Simulation summary

- Mg4SSe2Te (Fmm2): DFT-r2SCAN median energy of the optical transitions 6.553 eV
- orthorhombic CaIrPb$_{2}$ (Cmcm), (001) biaxial strain, ε = -2%: DFT-r2SCAN lattice constant a 4.296 Å, lattice constant b 10.84 Å, lattice constant c 8.232 Å, density 11.21 g/cm³, mean distance to the nearest neighbour 2.896 Å, shortest distance from Ir to its first shell of neighbours 2.832 Å
- monoclinic C$_{6}$H$_{11}$Cl$_{3}$O$_{2}$ (P2$_{1}$/c), under 1 GPa pressure: DFT (LDA) volume 8.7 Å³ per atom; vs expt.: C6H11Cl3O2 (P21/c) at ambient pressure: volume 10.45 Å³/atom (223 K, diffraction)
- orthorhombic MgGa$_{2}$GeN$_{4}$ (Pmm2): AK13 mean electronic relative permittivity 5.011, long-wavelength refractive index (mean over directions) 2.238
- monoclinic ordered RuAs$_{1.5}$P$_{0.5}$ (Pm), (001)-plane biaxial strain: +2.4%, cell clamped out of plane: DFT-r2SCAN calculated band gap 0.48 eV
- tetragonal Ba$_{3}$In$_{2}$O$_{6}$ (I4/mmm): DFT-PBEsol hole mass (harmonic mean over directions) 0.937 m_e
- rhombohedral Ga$_{2}$B$_{5}$As$_{2}$Sb$_{5}$ (R3m): PET-OMat-S (machine-learned potential) shear modulus (Hill average) 39.86 GPa, Young's modulus (Hill average) 102.5 GPa, elastic constant C11 131.5 GPa, elastic constant C12 37.00 GPa, elastic constant C13 61.20 GPa, elastic constant C33 144.5 GPa
- tetragonal Cu$_{5}$Zn$_{4}$In (P4/mmm), -1.6% uniaxial deformation along [110]: DFT-PBEsol density of states within about 0.2 eV of the Fermi level 0.226 states/eV per atom, energy relative to the unstrained cell 1.316 meV/atom, uniaxial stress, positive in tension -2.222 GPa
- monoclinic NiWSe$_{4}$ (P2/c): DFT (LDA) density of states within about 0.4 eV of the Fermi level 0.668 states/eV per atom
- hexagonal zirconium(II) oxide: SCAN (remark: doubtful: it includes the strain energy of another functional's geometry) formation energy -2.99 eV per atom
- Pt5Cu (P4/mmm): vdW-DF-cx density of states within about 0.2 eV of the Fermi level 1.478 states/eV per atom
- tetragonal HfCo$_{2}$Al$_{5}$ (I4/mmm): DFT-r2SCAN density of states within about 0.2 eV of the Fermi level 0.414 states/eV per atom
- monoclinic TiZn$_{2}$Al$_{5}$ (C2/m), (010) biaxial strain, ε = +2%: optPBE-vdW density of states within about 0.2 eV of the Fermi level 0.337 states/eV per atom
- tetragonal WCo$_{2}$Pt (I4/mmm), under 5 GPa pressure: DFT-PBEsol density of states within about 0.4 eV of the Fermi level 1.057 states/eV per atom, largest spin moment on one atom 0.678 μB
- tetragonal beryllium monoxide (P4$_{2}$/mnm), (001) biaxial strain, ε = -0.5%: DFT-PBEsol (remark: without LO-TO splitting) highest zone-center phonon 969 cm⁻¹; vs expt.: unstrained BeO (bromellite, P63mc): highest zone-centre phonon 1097 cm⁻¹ (Raman)
- NiCo2HfO6 (R3), +2.4% biaxial strain in the (0001) plane, other dimensions held: PBEsol+U (remark: doubtful: the cells may be in different spin or electronic states, so their differences needn't come from the stated change) magnetic moment 0.40 μB per atom
- AuMn3N (P-4m2): DFT-HSE06 (remark: doubtful: the average over energy may be far from the value at the Fermi level itself, and can even change the other way) density of states within about 0.4 eV of the Fermi level 0.209 states/eV per atom
- tetragonal TiVNi$_{2}$Si$_{4}$ (I4/mmm): MS0 density of states within about 0.4 eV of the Fermi level 0.516 states/eV per atom
- TaRh5 (Cmmm): DFT-r2SCAN longest distance from Rh to its first shell of neighbours 2.783 Å
- triclinic CuZn$_{2}$P$_{2}$O$_{8}$ (P-1), (100) biaxial strain, ε = -1.2%: PBEsol+DMFT calculated band gap 3.90 eV
- cubic K$_{2}$ZrTaO$_{6}$ (Fm-3m): MACE-MPA-0 (machine-learned potential) longitudinal speed of sound in a polycrystal 6.745 km/s, transverse speed of sound in a polycrystal 3.757 km/s, elastic Debye temperature 514.8 K
- VSTe (P2/m): DFT-PBEsol magnetic moment 0.22 μB per atom
- Sr4Hf3TiO11 (Pm): DFT-PBEsol volume 13.9 Å³ per atom
- tetragonal BaScTe$_{2}$F (P4/mmm): DFT-PBEsol bulk modulus 55 GPa